Sc3MoO6 [R-3]; Boltzmann equation in the hybrid HSE06; HSE06 BTE fraction of phonon thermal conductivity arising from intermode tunneling at 300 K: 4.96 %; HSE06-BTE average phonon linewidth normalized by frequency at 300 K: 1.26 %
Ta4NbC4 [I4/m, #87]; the bands' velocities (r2SCAN, with PBEsol's spin-orbit correction); ħω_p (r2SCAN, incl. any SOC correction): 3.85 eV
BiInSeS2 [P21/m, #11]; vdW-DF-cx; formation energy: -0.46 eV per atom
La3Fe [Pnma], double counting: fixed, bands: r2scan, kelvin: 600, wavelength: 5000; r2SCAN+DMFT at 600 K with a fixed double counting; calculated paramagnetic-state gap in the dynamical mean-field theory calculation of optical properties: 0.0 eV; reflectivity at 5000 nm (DMFT): 79 %; α(5000 nm) from DMFT: 21.8 per μm; ∫σ_DMFT(ω)dω/∫σ_band(ω)dω for ħω below 0.5 eV: 101 %; flat-surface solar absorptivity calculated by DMFT: 36.6 %; DMFT-calculated visible light transmission (VLT) through a 10 nm metal layer: 20 %
Li2AuSn [F-43m, #216]; r2SCAN meta-GGA; volume: 17.0 Å³ per atom; vs measured: volume = 16.68 Å³/atom (diffraction)
KZnSb [P-6m2, #187]; r2SCAN meta-GGA; volumetric mass density: 3.97 g/cm³; signed distance to the hull of all other phases (positive above): 12 meV per atom; cohesive energy E_c: 2.13 eV per atom
TiPd2Al3 [P4/mmm, #123]; r2SCAN meta-GGA; volume: 14.8 Å³ per atom
Ba2CdTe3 [Pnma]; r2SCAN+rVV10; formation energy: -1.59 eV per atom
Zr2CoSi2 [C2/m]; r2SCAN meta-GGA; max. atomic moment: 0.92 Bohr magnetons; μ_0M: 0.00 T; magnitude of the spin polarization at the Fermi level: 0.00 %; min(E_non-FM) − E_FM: -11 meV per magnetic atom
ScSbO3 [R3m, #160]; r2SCAN meta-GGA (remark: without LO-TO splitting); top zone-centre optical mode: 669 cm-1
SrZnSnSe4 [Ama2, #40]; r2SCAN meta-GGA; κ_L along the highest-κ direction at 300 K (r2SCAN, BTE): 1.78 W/mK
Sr2Hf7O16 [R-3]; r2SCAN0 (remark: without LO-TO splitting); top zone-centre optical mode: 812 cm-1
La(CN2)F [Cmcm, #63]; r2SCAN meta-GGA; κ_lat along the a axis at 300 K from the phonon Boltzmann equation in r2SCAN: 3.01 W/mK; component of the lattice thermal conductivity tensor along b at 300 K (DFT-r2SCAN, BTE): 2.73 W/mK; lattice contribution to the c-axis thermal conductivity at 300 K from Boltzmann transport theory at the r2SCAN level: 3.21 W/mK; cutoff MFP giving half of the total lattice thermal conductivity at 300 K by the BTE with the r2SCAN meta-GGA: 13.0 nm; r2SCAN-BTE orientationally averaged lattice thermal conductivity at 300 K in the isotopically pure limit: 2.99 W/mK; four-phonon scattering rate of heat-carrying phonons normalized to their total rate at 300 K (Boltzmann equation, r2SCAN functional): 10.9 %
Pd5BiSe2 [I4/mmm, #139]; vdW-DF3-opt2; formation energy: -0.24 eV per atom
SiS2 [P42/mnm, #136]; r2SCAN meta-GGA; volume: 17.8 Å³ per atom; vs measured: SiS2 (I-42d): volume = 21.34 Å³/atom (diffraction)
ordered Sn0.25Si0.75O2 [Immm, #71]; HSE06 hybrid DFT; calculated smallest direct gap: 5.70 eV